DFT results

With PET-MAD-S 1.6 (machine-learned potential), we obtain for NbTaCN in R3m a V/N of 11.1 A^3/atom.
Calculations on Pb5STe4 in R3m with SCAN yield a harmonic mean of the directional hole effective masses of 0.745 m0.
Calculations on alpha-NiS (+1.2% isotropic strain within the (0001) plane) with DFT-PBE yield a calculated band gap of 0.00 eV. Measurements on unstrained NiS (hexagonal NiAs-type, low-temperature phase, P63/mmc) find a band gap of 0.15 eV (single crystal, optical reflectivity).
Calculations on paraelectric NbLiO3 with DFT-PBE yield a harmonic mean of the directional hole effective masses of 1.830 m0.
Calculations on GeSe in P6_3mc with rev-vdW-DF2 yield a ΔEf of -0.09 eV atom⁻¹. Measurements on GeSe (Pnma) find a formation enthalpy of -50.3 kJ/mol (298.15 K).
With DFT (LDA), we obtain for WTi in P2_1/m (+0.5% isotropic strain within the (001) plane) a V/N of 15.4 A^3/atom.
Calculations on SnSi5 in P3m1 (on the lattice of GeSi5) with DFT (LDA) yield a bulk modulus B of 114 GPa.
With DFT-PBEsol, we obtain for CoCdO2 in P-4m2 a unit-cell edge length a of 3.346 Å, a lattice parameter c of 4.803 Å, a theoretical density of 6.280 g/cm3, a ⟨dNN⟩ of 1.998 Å, a d_min(Cd–first shell) of 2.211 Å and a first-shell Cd bond distance (max.) of 2.211 Å.
Calculations on a sheet of Nb2Se3S (+1.5% biaxial strain in its plane) with GFN1-xTB (tight binding) yield a DOS within ~0.2 eV of EF of 1.407 states/eV per atom, an elastic strain energy of 3.059 meV per atom and a mean in-plane 2D stress (positive = tensile) of 0.932 N/m.
With DFT-PBE, we obtain for WHfN2 in P-3m1 (-0.5% isotropic strain within the (10-10) plane) a DOS within ~0.2 eV of EF of 0.210 states/eV per atom and a ⟨vF⟩ of 4.257 10⁵ m/s.
Calculations on PbCdSe2 in P3m1 with DFT (LDA) yield an electron effective mass m* of 0.33 m0.
Calculations on ZnNiLa2S6 in R-3 with DFT-PBE yield a unit-cell edge length a of 6.918 Å, a lattice parameter c of 14.48 Å, a theoretical density of 4.931 g/cm3, a ⟨dNN⟩ of 2.447 Å, a d_min(Ni–first shell) of 2.319 Å and a first-shell Ni bond distance (max.) of 2.319 Å.
With DFT-PBEsol, we obtain for TiZrN2 in P4/mmm (under an applied pressure of 6 GPa) a V/N of 10.5 A^3/atom.
With SevenNet-0 (machine-learned potential), we obtain for Co3PdSiGe in Pm a bulk modulus B of 175 GPa.
With DFT (r2SCAN), we obtain for Nb4CN3 in Cmmm a first-shell N bond distance (max.) of 2.294 Å.
With AM05, we obtain for Sn3Ge2 in P4/mbm a DOS within ~0.2 eV of EF of 0.470 states/eV per atom.
Calculations on MoSeTe in P3m1 (-0.75% isotropic strain within the (0001) plane) with rev-vdW-DF2 yield a V/N of 22.7 A^3/atom.
With PET-OMAD-S (machine-learned potential), we obtain for BAl2AsSb2 in P3m1 a V/N of 23.1 A^3/atom.
With DFT-PBEsol, we obtain for Ge3SiO8 in P2 (-2.25% isotropic strain within the (100) plane) a first-shell Si bond distance (max.) of 1.834 Å and an out-of-plane strain ε⊥ for the (100) orientation of 1.897 %.
With EAM (force field), we obtain for AlPt2Co in R3m (remark: without LO-TO splitting) a maximum zone-center phonon frequency (no LO-TO splitting) of 291 cm-1.
Calculations on InGaSc2N4 in R3m (-3% biaxial strain in the (0001) plane) with DFT-PBE yield a harmonic mean of the directional hole effective masses of 0.565 m0, an elastic strain energy of 23.72 meV per atom and an avg. in-plane stress (+ = tension) of -9.068 GPa.
Calculations on rhombohedral FeBiO3 (under an applied pressure of 2 GPa) with DFT (r2SCAN) yield a unit-cell edge length a of 5.553 Å, a lattice parameter c of 13.71 Å, a theoretical density of 8.513 g/cm3, a ⟨dNN⟩ of 2.014 Å, a d_min(Bi–first shell) of 2.297 Å and a first-shell Bi bond distance (max.) of 2.468 Å. In the lab, FeBiO3 (R3c) at ambient pressure shows a density of 8.4 g/cm³. In the lab, FeBiO3 (rhombohedral R3c perovskite) at ambient pressure shows a = 5.58, c = 13.9 Å (298 K, hexagonal axes).
With GW (G₀W₀@LDA), we obtain for MgKAs in P4/nmm a calculated band gap of 1.83 eV.
Calculations on PbAg2PBr in Cmmm with DFT (LDA) (remark: without LO-TO splitting) yield a maximum zone-center phonon frequency (no LO-TO splitting) of 338 cm-1.
Calculations on HgLi3 in Fm-3m (+0.8% isotropic strain within the (110) plane) with revPBE+D3(BJ) yield a DOS within ~0.2 eV of EF of 0.413 states/eV per atom and a ⟨vF⟩ of 7.966 10⁵ m/s.
Calculations on Ta6CN2 in C2/m (+2.4% biaxial strain in the (001) plane, other dimensions held) with DFT (r2SCAN) yield a ⟨dNN⟩ of 2.198 Å, a d_min(Ta–first shell) of 2.197 Å and a first-shell Ta bond distance (max.) of 2.215 Å.
Calculations on TeMoS6 in P4/mmm with DFT-PBE yield a calculated band gap of 0.00 eV.
With LDA (VWN), we obtain for 3R-NbS2 a DOS within ~0.2 eV of EF of 0.860 states/eV per atom and a ⟨vF⟩ of 2.542 10⁵ m/s.
With DFT (LDA), we obtain for Al3MnN in P4/mmm a calculated band gap of 0.00 eV.
With PET-OMat-S (machine-learned potential), we obtain for ZnPtOSe in R3m a lowest optical-branch frequency at the BZ center (negative for an imaginary mode) of 77.54 cm-1.
With HSE06@PBE, we obtain for Al2AsSb in R3m (+0.75% isotropic strain within the (0001) plane) a calculated min. direct gap of 0.908 eV.
Calculations on Sn2GeTe3 in P-3m1 (+2% equibiaxial strain in (11-20), other strain components zero) with DFT (r2SCAN) (remark: doubtful) yield an elastic strain energy of 8.433 meV per atom.